DFT results

r2SCAN+D3(BJ)-ATM run on Cs3BiSbBr9 [P3m1] finished: atomic volume = 38.0 Å³ per atom
PBEsol run on orthorhombic Sc3TaO7 [C2221, #20] finished: atomic volume = 11.6 Å³ per atom
MACE-MPA-0 (machine-learned potential) run on rhombohedral SrTiNi2Sb2 [R3m, #160] finished: atomic volume = 21.7 Å³ per atom
r2SCAN run on orthorhombic ordered Si0.5Ge0.5 [Imm2, #44] finished: atomic volume = 22.5 Å³ per atom
PBEsol run on monoclinic Cr5Te5S3 [Cm, #8] finished: atomic volume = 21.5 Å³ per atom
LDA run on In2Te3 [Imm2] finished: atomic volume = 33.7 Å³ per atom; vs experimental value: In2Te3 (F-43m): volume 35.18 Å³/atom (diffraction)
PBEsol run on InN [F-43m] finished: atomic volume = 15.4 Å³ per atom; vs experimental value: InN (P63mc): volume 15.39 Å³/atom (diffraction)
PET-OMat-S (machine-learned potential) run on monoclinic ordered Sb2Se1.5Te1.5 [C2/m, #12] finished: atomic volume = 32.4 Å³ per atom